{"formula": "PtIr3GeSi3", "sg": "Pm, monoclinic", "case": "under uniaxial strain of +0.8% in the [010] direction", "xc": "MACE-MPA-0 (machine-learned potential)", "V/N [Å^3/atom]": 15.1}
{"formula": "C11b NbSi2", "sg": "I4/mmm", "xc": "vdW-DF", "V/N [Å^3/atom]": 15.4, "expt.": "NbSi2 (P6222): volume = 14.60 Å³/atom (diffraction)"}
{"formula": "Zr2Ni3Ga", "sg": "P63/mmc, hexagonal", "xc": "GGA-PBE", "V/N [Å^3/atom]": 14.7}
{"formula": "ordered Si0.5Ge0.5", "sg": "Imm2, orthorhombic", "xc": "SevenNet-0 (machine-learned potential)", "V/N [Å^3/atom]": 21.9}